Computed values

[TASK] Hf2SnS3Se3 [No. 156]: hole mass (harmonic mean over directions) = 0.328 m_e
[r2SCAN meta-GGA] Ti2MnRh2CoAl2 [No. 115] (remark: doubtful: it includes the strain energy of another functional's geometry): formation energy = -0.8 eV/atom
[PET-MAD-S 1.6 (machine-learned potential)] SrPt2As [No. 122]: formation energy = -0.8 eV/atom
[GGA-PBEsol] NaAuI6 [No. 2] (remark: doubtful): mean electronic relative permittivity = 9.242, long-wavelength refractive index (mean over directions) = 3.040
[GGA-PBEsol] Ti5In [No. 65]: calculated band gap = 0.0 eV
[r2SCAN meta-GGA] TiTa2Mo [No. 225]: volume = 17 Å³/atom
[CHGNet 0.3.0 (machine-learned potential)] Ru2PO5 [I41/amd]: volume = 12 Å³/atom
[GGA-PBEsol] BePbSn2As4 [No. 82]: volume = 27 Å³/atom
[HSE06 hybrid DFT] BaPrAlO4 [No. 42]: largest spin moment on one atom = 1.896 μB
[GGA-PBEsol] Ca8Zn6CdSn [Cmmm]: density of states within about 0.4 eV of the Fermi level = 0.584 states/eV per atom
[GGA-PBEsol] CoPt7Ge4 [Pm]: shortest distance from Pt to its first shell of neighbours = 2.444 Å, longest distance from Pt to its first shell of neighbours = 3.217 Å
[MACE-MPA-0+D3(BJ) (machine-learned potential)] Ba2LaRuO6 [No. 2]: volume = 16 Å³/atom [expt.: volume = 15.59 Å³/atom (diffraction)]
[r²SCAN+D3(BJ)] C14H4Te12 [No. 2], at 4.5 gigapascals: lattice constant a = 6.416 Å, lattice constant b = 6.597 Å, lattice constant c = 13.49 Å, density = 5.419 g/cm³, mean distance to the nearest neighbour = 1.570 Å, shortest distance from H to its first shell of neighbours = 1.084 Å
[HSE06 hybrid DFT] PbBiAsO5 [No. 2]: volume = 17 Å³/atom
[HLE16] CrInF6 [No. 148]: largest spin moment on one atom = 3.133 μB, magnetocrystalline anisotropy (positive for an easy axis) = -0.002 meV/atom, magnetocrystalline anisotropy per volume (positive for an easy axis) = -0.021 MJ/m³, orbital moment of the most magnetic element = -0.038 μB
[r2SCAN meta-GGA] Pd5AuCu8 [No. 38], at 2.5 gigapascals: longest distance from Cu to its first shell of neighbours = 2.843 Å, change in volume = -1.401 %
[r²SCAN+D3(BJ)] C20H28Br2O4 [No. 14], at 2 gigapascals: calculated smallest direct gap = 4.022 eV
[r²SCAN+D3(BJ)] C6N6O3 [No. 4], +1.5% equibiaxial strain in (001): lattice constant a = 6.016 Å, lattice constant b = 7.621 Å, lattice constant c = 8.953 Å, density = 1.725 g/cm³, mean distance to the nearest neighbour = 1.257 Å, shortest distance from O to its first shell of neighbours = 1.191 Å [expt.: C6N6O3 (P21): a = 6.093, b = 7.504, c = 9.297 Å (293 K, on the paper's own axes)]
[PET-OMat-S (machine-learned potential)] Ti3Pb [No. 221]: bulk modulus = 104 GPa
[r2SCAN meta-GGA] InGa5B2P8 [R3m], -0.8% uniaxial strain along [0001]: lattice constant a = 3.747 Å, lattice constant c = 73.57 Å, density = 4.081 g/cm³, mean distance to the nearest neighbour = 2.222 Å, shortest distance from B to its first shell of neighbours = 1.948 Å, longest distance from B to its first shell of neighbours = 1.949 Å
[HSE06 hybrid DFT] MgHg3S2Se2 [R3m]: calculated smallest direct gap = 0.519 eV
[PET-OMat-S (machine-learned potential)] Ti4CrNi3 [P4/mmm]: volume = 14 Å³/atom
[HSEsol] antiperovskite Sc3InN [Pm-3m], at 1.5 GPa: density of states within about 0.2 eV of the Fermi level = 0.378 states/eV per atom
[r2SCAN meta-GGA] BaOsF6 [No. 166], at 2.5 gigapascals: volume = 14 Å³/atom